When Na3W2O7 (Cmc21, #36) (wavelength: 633, thickness: 10) is calculated with PBEsol, the red–green coordinate a* is -2, the b* value is -14, the chroma √(a*² + b*²) is 14, the total solar absorptance of a smooth, flat surface is 67 %, the visible light transmission (VLT) at 10 nm film thickness is 96 % and the hyperbolic bandwidth is 0.73 eV.
When the (0001) surface of GaGeSe (R-3m) is calculated with r2SCAN+D4, the specific surface energy is 0.12 J m-2.
We ran r2SCAN on Co6NiCuB4 (Pm) and found that its calculated E_gap is 0.00 eV.
When Pa2FeB10 (Pbam, #55) is calculated with r2SCAN, the maximum phonon frequency ω_max at the Gamma point (no NAC) is 1265 cm⁻¹, the frequency of the lowest-lying optical mode is 75 cm⁻¹ and the RMS phonon frequency is 633 cm⁻¹.
When InSbS3 (R3m, #160) is calculated with HSE06+D3 (remark: with a line 70% as strong at 114 cm⁻¹), the dominant Raman peak frequency from the HSE06 hybrid functional is 310 cm⁻¹.
We ran r2SCAN on RbSb2 (C2/m, #12) and found that its net magnetization is 0.00 μ_B/atom.
We ran HSE06 on LiCaCuSn2Te4 (R3m, #160) and found that its volume per atom is 28.7 Å³ per atom.
We ran Meep, on r2SCAN with the gap of HSE06 on GaNbO4 (P2/c) and found that its extinction ratio of the wire grid at 193 nm is 35.1 dB and its wire-grid polarizer transmittance at 193 nm is 24 %.
When Cs2PtTe4Se12 (P-4b2, #117) is calculated with r2SCAN+rVV10, the D_calc is 5.30 g/cm³, the ΔE vs. competing phases is 52 meV per atom and the atomization energy per atom is 2.96 eV/atom.
We ran r2SCAN on the (10-10) surface of NiPtPb2 (P-3m1) (no spin) and found that its workfunction is 4.11 eV.
When the (211) DyNiB4 surface (Pbam, #55) (NM calculation) is calculated with r2SCAN, the workfunction is 3.94 eV.
We ran r2SCAN+U on Mg2Ni3O8 (C2/m) and found that its calculated E_gap is 1.39 eV.
When the (101) TmPdSn surface (Pnma, #62) is calculated with r2SCAN, the workfunction is 3.54 eV.
When Na3P (Pmmn) (temperature: 600, bands: hse06, doping: 21) is calculated with Boltzmann transport at a constant relaxation time (r2SCAN's bands fitted to HSE06's, with spin-orbit coupling), the maximum p-type power factor at 600 K (τ = 10 fs) is 70.4 μW/(cm K²), the doping-optimized p-type power factor along the most favorable axis at 600 K for a 10 fs scattering time is 83.0 μW/(cm K²) and the ratio of the maximum p-type power factor along the best axis to the worst-axis power factor at the same carrier concentration and 600 K is 1.5.
When Li5SbO5 (C2/m, #12) is calculated with G0W0 from r2SCAN (with r2SCAN's spin-orbit coupling added), the calculated minimum direct band gap (G0W0+SOC) is 6.42 eV and the calculated offset of the smallest direct gap above the band gap in G0W0 with SOC is 0.35 eV.
We ran r2SCAN on NaCl-type thorium monoantimonide and found that its D_calc is 9.07 g/cm³, its ΔE vs. competing phases is -68 meV per atom, its atomization energy per atom is 5.32 eV/atom and its electronic density of states at the Fermi level N(EF) is 0.74 per eV per atom.
We ran r2SCAN on W2Tc5Ge2 (I4mm, #107) and found that its net magnetization is 0.00 μ_B/atom.
When ordered In0.2Al0.8As (P21, #4) is calculated with r2SCAN+rVV10, the bulk modulus B is 74 GPa.
We ran r2SCAN on CuBe2 (I4/mmm, #139) and found that its volume per atom is 9.0 Å³ per atom.
We ran r2SCAN+rVV10 on the (100) half-Heusler TiNiGe surface (NM calculation) and found that its specific surface energy is 2.62 J m-2.
We ran r2SCAN+rVV10 on the (103) Zn2SiSe4 surface (I-4, #82) (remark: may be polar) and found that its specific surface energy is 0.68 J m-2.
We ran r2SCAN on Li3Ag2F4 (P-3m1, #164) and found that its net magnetization is 0.00 μ_B/atom.
As measured, BN (amorphous) has a density of 2.28 g/cm³. As measured, BN (hexagonal (layered), P63/mmc) has a smallest direct gap of 6.42 eV (film, 300 K, photocurrent excitation spectroscopy). We ran HSE06 on boron nitride (BN) (Amm2, #38) and found that its calculated lowest direct bandgap is 1.91 eV, its D_calc is 2.60 g/cm³ and its ΔE vs. competing phases is 165 meV per atom.
We ran r2SCAN+U on CrMoF6 (R-3) and found that its modulus of elasticity in shear is 31 GPa and its Young's modulus E is 70 GPa.
We ran an optimally tuned hybrid (PBE-based) on Zn7O6S (R3, #146) and found that its tuned short-range Hartree–Fock exchange fraction is 33.3 % and its spread of the Wannier function used for tuning is 1.84 Å².
We ran r2SCAN+rVV10 on K2NaAgAl4S8 (P21/c, #14) and found that its net magnetization is 0.00 μ_B/atom.
We ran r2SCAN+rVV10 on Cs2HgZn2SiTe6 (C2/c) and found that its calculated E_gap is 1.18 eV.
We ran phonons alone in r2SCAN, at 300 K on Sc3Mg7N2 (P-3m1, #164) and found that its electron mean free path λ at 300 K (r2SCAN) is 12.4 nm.
When the (110) Rb2KAg9Au6 surface (Pnma, #62) is calculated with r2SCAN, the specific surface energy is 0.66 J m-2.
When Nb2CuZn3Ga2 (Fmmm, #69) is calculated with r2SCAN, the volume per atom is 14.7 Å³ per atom.
We ran r2SCAN+rVV10 on the (131) surface of Ag2S3 (Fdd2) and found that its specific surface energy is 0.39 J m-2.
When Ca4LaIr (I4/m, #87) is calculated with PBEsol, the D_calc is 3.79 g/cm³, the ΔE vs. competing phases is 12 meV per atom and the electronic density of states at the Fermi level N(EF) is 0.76 per eV per atom.